InAl5B2N8 (space group P3m1)
functional: HSE06
density: 4.042 g/cm³
mean distance to the nearest neighbour: 1.777 Å
lattice constant a: 3.030 Å
lattice constant c: 19.81 Å
mean distance from the In site to its 4 nearest neighbours: 2.054 Å

SrZnIn3 (space group I4mm)
functional: LDA
density of states within about 0.2 eV of the Fermi level: 0.273 states/eV per atom

KNaTa2O6 (space group Amm2), biaxially strained by +1.5% in the (100) plane
functional: PBEsol
energy relative to the unstrained cell: 6.248 meV/atom

Mg2La3In (space group Cmmm)
functional: PBEsol
volume: 29.7 Å³ per atom

TiRh4Zn2Ge (space group I4mm)
functional: HSE06
calculated band gap: 0.00 eV

Pt4PdNi7 (space group P-1)
functional: PET-OMat-S (machine-learned potential)
energy of formation: -0.05 eV per atom

BaPtSi3 (space group I4mm)
functional: PBEsol
lowest optical phonon at the zone centre (negative if imaginary): 117.2 cm⁻¹

NbTe2 (niobium(IV) telluride) (space group P-6m2), -2% strain applied along the [1-100] axis
functional: r2SCAN+D3(BJ)
lattice constant a: 3.638 Å
lattice constant c: 27.27 Å
density: 7.307 g/cm³
mean distance to the nearest neighbour: 2.779 Å
shortest distance from Te to its first shell of neighbours: 2.773 Å
longest distance from Te to its first shell of neighbours: 2.803 Å
observed: unstrained NbTe2 (C2/m): density 7.62 g/cm³

Heusler-type trimanganese silicide, biaxially strained by +0.5% in the (001) plane
functional: PBEsol
remark: doubtful
density of states within about 0.2 eV of the Fermi level: 0.975 states/eV per atom
mean Fermi velocity: 1.792 10⁵ m/s
spin polarisation near the Fermi level: 74.58 %
largest spin moment on one atom: 2.264 μB
magnetocrystalline anisotropy (positive for an easy axis): -0.002 meV/atom
magnetocrystalline anisotropy per volume (positive for an easy axis): -0.034 MJ/m³
observed: unstrained Mn3Si (D0_3, Fm-3m): ordered moment 1.72 μB (for Mn, 4.2 K, C site)

Ta4RuCo7 (space group P2/m), biaxially strained by -1.2% in the (001) plane
functional: PBEsol
remark: doubtful
energy relative to the unstrained cell: 5.116 meV/atom

ordered Cd0.2Mg0.8O (space group I4/mmm)
functional: r2SCAN
lattice constant a: 3.080 Å
lattice constant c: 21.68 Å
density: 4.677 g/cm³
mean distance to the nearest neighbour: 2.079 Å

CuInF4 (space group P-43m), at p = 4 GPa
functional: PET-OMat-S (machine-learned potential)
volume: 16.2 Å³ per atom

Pd5Cu (space group Cmmm), +1.5% biaxial strain in the (001) plane, other dimensions held
functional: LDA
density of states within about 0.2 eV of the Fermi level: 1.462 states/eV per atom

Rb3NiH6 (space group Fm-3m)
functional: HSE06
Poisson's ratio (Hill average): 0.386
longitudinal speed of sound in a polycrystal: 2.730 km/s
transverse speed of sound in a polycrystal: 1.176 km/s
elastic Debye temperature: 154.9 K

Ga2TeSe (space group P63mc)
functional: rev-vdW-DF2
hole mass (harmonic mean over directions): 0.191 m_e
shear modulus (Hill average): 16.19 GPa
Young's modulus (Hill average): 40.48 GPa
elastic constant C11: 76.25 GPa
elastic constant C12: 19.15 GPa

Pb2ZnWO6 (lead zinc tungstate) (space group Fm-3m)
functional: PBEsol
Poisson's ratio (Hill average): 0.355
longitudinal speed of sound in a polycrystal: 4.735 km/s
transverse speed of sound in a polycrystal: 2.246 km/s
elastic Debye temperature: 322.4 K

Ru2As3P (space group Pm), -2.4% biaxial strain in the (001) plane
functional: r2SCAN0
calculated band gap: 1.70 eV

Cr3HfCN3 (space group P4/mmm)
functional: r2SCAN
density of states within about 0.2 eV of the Fermi level: 0.201 states/eV per atom
spin polarisation near the Fermi level: 40.32 %
largest spin moment on one atom: 2.678 μB

D019 Ti3In (space group P63/mmc), -1% uniaxial strain along [1-100]
functional: r2SCAN
lattice constant a: 5.866 Å
lattice constant c: 4.781 Å
density: 5.980 g/cm³
mean distance to the nearest neighbour: 2.912 Å
shortest distance from In to its first shell of neighbours: 2.929 Å
longest distance from In to its first shell of neighbours: 2.966 Å
observed: unstrained Ti3In (D0_19 (Ni3Sn type), P63/mmc): a = 5.89 Å (298 K, X-ray diffraction)

Sc3RuIr2Al3 (space group P-62m)
functional: PBEsol+DMFT
largest lasting moment of a d shell in the paramagnet: 0.034 μB
largest instantaneous moment of a d shell: 1.404 μB
mass enhancement of the quasiparticles: 1.016

Cs2SnCl4I2 (space group I4/mmm)
functional: r2SCAN
shear modulus (Hill average): 5.92 GPa
Young's modulus (Hill average): 15.12 GPa
elastic constant C11: 20.79 GPa
elastic constant C12: 6.92 GPa
elastic constant C13: 8.87 GPa

IrCo2NiGa4 (space group R-3m)
functional: MACE-MPA-0 (machine-learned potential)
bulk modulus: 181 GPa

Ga5AlAs4Sb2 (space group P3m1)
functional: PBEsol
energy of formation: -0.22 eV per atom

ScNi2 (space group Fd-3m), at 5 GPa
functional: LDA
volume: 12.4 Å³ per atom
observed: ScNi2 (Fd-3m) at ambient pressure: volume 13.84 Å³/atom (diffraction)